At the CHGNet 0.3.0 (machine-learned potential) level, ScTlK2Br6 (space group Fm-3m, No. 225) (P = 8 GPa) shows a volume per atom of 30 Å³ per atom.

At the LDA level, beta-sodium disulfide (remark: doubtful: it includes the strain energy of another functional's geometry) shows an energy per atom referenced to the P-62m structure of 1.06 meV/atom.

At the GGA-PBE level, a 2D form of Mo3S4Se2 shows an electron affinity χ of 3.9 eV.

At the LDA level, NbScAs2Cl2 (space group P-6m2, No. 187) shows an electronic density of states near the Fermi level (within about 0.2 eV) of 0.662 states/eV per atom.

According to GGA-PBEsol, GeSi5 (space group Imm2) (at 8 GPa) has a unit-cell edge length a of 3.774 Å, a b lattice parameter of 11.31 Å, a unit-cell parameter c of 5.329 Å, a density ρ of 3.111 g/cm^3, a mean NN distance of 2.300 Å and a shortest Ge nearest-neighbour distance of 2.330 Å.

According to r²SCAN, WSnO5 (space group Cm, No. 8) has a shortest Sn nearest-neighbour distance of 1.911 Å and a maximum distance from Sn to its first-shell neighbors of 2.155 Å.

According to PET-OMat-S+D3(BJ) (machine-learned potential), ordered Hf0.5Zr0.5Se2 (space group I-4m2, No. 119) (uniaxially strained by +1.5% along [001]) has a lowest zone-center optical phonon frequency (negative if imaginary) of 39.49 cm⁻¹.

According to GGA-PBEsol, B2 MgAu (uniaxially strained by +3.6% along [001]) has a theoretical Eg of 0.0 eV.

According to GGA-PBEsol, MoK4CO6 (space group C2, No. 5) has an average nearest-neighbor distance at the 3-coordinate Mo site of 1.879 Å.

At the PW91 level, PbGe (space group P63/mmc) shows a formation enthalpy of 0.3 eV per atom.

At the MACE-MPA-0 (machine-learned potential) level, NiCo2Ir (space group P4/mmm, No. 123) (P = 16 GPa) shows a lowest zone-center optical phonon frequency (negative if imaginary) of 126.6 cm⁻¹.

At the Stillinger-Weber (force field) level, a sheet of MoSe2 (+2% uniaxial strain in its plane, at right angles to a shortest lattice vector, other dimensions held) (remark: without LO-TO splitting) shows a highest Γ-point phonon frequency of 404 cm⁻¹.

According to GGA-PBE, NbHfO4 (space group Pmmn, No. 59) (+1.5% (001) biaxial strain) has a maximum distance from O to its first-shell neighbors of 2.080 Å and an εzz (z normal to the (001) plane) of -0.762 %.

At the r²SCAN level, titanium dioxide (TiO2) (space group P3221, No. 154) shows a theoretical Eg of 3.9 eV. As measured, TiO2 (anatase, I41/amd) has a band gap of 3.2 eV.

At the PET-OMAD-S (machine-learned potential) level, GeSc2Te4 (space group Cmme, No. 67) shows a formation enthalpy of -0.8 eV per atom.

At the r²SCAN level, α-hafnium (P = 3 GPa) shows a volume per atom of 22 Å³ per atom. When Hf (P63/mmc) at ambient pressure is measured, the volume is 22.38 Å³/atom (diffraction).

At the GGA-PBEsol level, TbCoAgB2 (space group I-4m2) shows a volume per atom of 12 Å³ per atom.

At the LDA level, silica (SiO2) (space group Pccn, No. 56) shows a theoretical Eg of 5.5 eV. Measurements on SiO2 (phase not stated) find a band gap of 9.0 eV (indirect).

According to GGA-PBE, gold (Au) (uniaxially strained by -1.6% along [001]) has an electronic density of states near the Fermi level (within about 0.2 eV) of 0.292 states/eV per atom, a ⟨vF⟩ of 13.29 10⁵ m/s, an elastic strain energy of 0.576 meV/atom and a uniaxial normal stress (compression negative) of -0.575 GPa.

According to GGA-PBEsol, Cu7Ag2NiPt2 (space group Pmmm, No. 47) has a formation enthalpy of 0.0 eV per atom.

According to MS2, ordered Ga0.25Al0.75N (space group P-43m, No. 215) (P = 16 GPa) has a theoretical minimum direct band gap of 3.791 eV. As measured, Ga0.25Al0.75N (alloy, wurtzite, P63mc) has a band gap of 5.25 eV (film, 300 K, deep-UV photoluminescence).

At the GGA-PBEsol level, ScInCu2O4 (space group P2/m, No. 10) shows a polycrystalline shear modulus in the Voigt-Reuss-Hill approximation of 38.80 GPa and a modulus of elasticity (Hill average) of 106.5 GPa.

At the r2SCAN+rVV10 level, VMoS2Te2 (space group P-6m2, No. 187) shows a net magnetization of 0.2 μB/atom.

According to r2SCAN+rVV10, Hf3Mg2O8 (space group P63mc, No. 186) has an electron effective mass m* of 1.52 m0.

At the MACE-MPA-0 (machine-learned potential) level, zinc-blende GaSb (space group F-43m) (+3% uniaxial strain along [001]) shows an elastic strain energy of 3.538 meV/atom and a uniaxial normal stress (compression negative) of 1.315 GPa.

At the PET-OMat-S (machine-learned potential) level, MnFeCoSn (space group F-43m) shows a formation enthalpy of 0.0 eV per atom.

At the GGA-PBEsol level, TiMg4SiO8 (space group P3m1, No. 156) shows a theoretical minimum direct band gap of 4.536 eV.

At the HSE06@PBE level, SbPO5 (space group C2/c, No. 15) shows a theoretical minimum direct band gap of 4.941 eV.

At the SCAN level, MoTaSe3Te (space group P3m1, No. 156) (remark: doubtful: it includes the strain energy of another functional's geometry) shows a formation enthalpy of -0.6 eV per atom.

At the HSE06@PBE level, GaAlBN3 (space group Cm) shows a theoretical minimum direct band gap of 3.724 eV.

According to GGA-PBEsol, NiPtS2 (space group Pmmm, No. 47) (ε_biax = +3% in the (001) plane, all other strains zero) has an elastic strain energy of 21.97 meV/atom and a mean biaxial stress (tension positive) of 6.727 GPa.

At the CHGNet 0.3.0 (machine-learned potential) level, NiCdO2 (space group R-3m, No. 166) shows a bulk modulus B of 118 GPa.